Computed values

Formula & Space group & Case & Method & Cell volume per atom [Å3/atom] & experiment \\
\hline
SrCaRu2SiGe & P4mm & - & HSEsol & 21.1 & - \\
rhombohedral CuN$_{2}$V & R$\bar{3}$m, no. 166 & - & LDA & 8.7 & - \\
rhombohedral Sc$_{2}$SeTe & R$\bar{3}$m, no. 166 & - & HSE06 & 22.6 & - \\
monoclinic Ag$_{4}$SSe$_{3}$ & Pm, no. 6 & - & PET-OMat-S (machine-learned potential) & 22.2 & - \\
trigonal PdPtSTe$_{3}$ & P3m1, no. 156 & - & rev-vdW-DF2 & 23.7 & - \\
orthorhombic Al$_{2}$Ir$_{3}$Mn$_{3}$Ta$_{3}$Tl & Imm2, no. 44 & -2.25% biaxial strain in the (001) plane & HSE06 & 14.2 & - \\
monoclinic AsAuTe$_{4}$ & C2/m, no. 12 & +0.75% uniaxial strain along [100] & WC & 26.9 & - \\
orthorhombic AuH$_{2}$K & Immm, no. 71 & - & HSE06 & 19.3 & - \\
rhombohedral BiCsS$_{2}$ & R3m, no. 160 & - & PBEsol & 29.6 & - \\
tetragonal Ga$_{2}$Te$_{5}$ & I4/m, no. 87 & - & PBEsol & 30.2 & - \\
tetragonal AlI$_{4}$Na & I$\bar{4}$, no. 82 & - & PET-OMat-S (machine-learned potential) & 51.1 & AlI4Na (Pnma): volume = 41.29 Å³/atom (diffraction) \\
TiCu3Al4 & P4/mmm & - & HSE06 & 14.0 & - \\
tetragonal Mg$_{3}$Pt$_{4}$Zn & I4/mmm, no. 139 & - & r2SCAN+D3(BJ)-ATM & 15.0 & - \\
cubic AuHf$_{2}$Ru & Fm$\bar{3}$m, no. 225 & - & HSE06 & 18.3 & - \\
Cd2ScBiO6 & R3 & - & MACE-MPA-0 (machine-learned potential) & 13.5 & - \\
rhombohedral AsHfPZr & R3m, no. 160 & - & r2SCAN & 19.1 & - \\
skippenite (Bi$_{2}$Se$_{2}$Te) & - & -0.75% biaxial strain in the (0001) plane & PET-OMat-S+D3(BJ) (machine-learned potential) & 30.0 & unstrained Bi2Se2Te (R-3m): volume = 29.43 Å³/atom (diffraction) \\
trigonal Li$_{3}$Lu$_{2}$ScTe$_{6}$ & P$\bar{3}$1m, no. 162 & - & MACE-MPA-0 (machine-learned potential) & 27.1 & - \\
Al2S2BrI & Pmm2 & - & optB88-vdW & 24.9 & - \\
BaSrSbI & R3m & - & PBEsol & 41.1 & - \\
orthorhombic IrPt & Pmma, no. 51 & - & HSEsol & 14.4 & - \\
idealized high-cristobalite GaO$_{4}$P & - & - & MS-B86bl & 18.9 & GaO4P (P3121): volume = 12.74 Å³/atom (293 K, diffraction) \\
triclinic Br$_{3}$Cu$_{2}$I$_{3}$Te & P1, no. 1 & - & rVV10 & 32.2 & - \\
LiMgIrSn & F-43m & - & HISS & 15.9 & - \\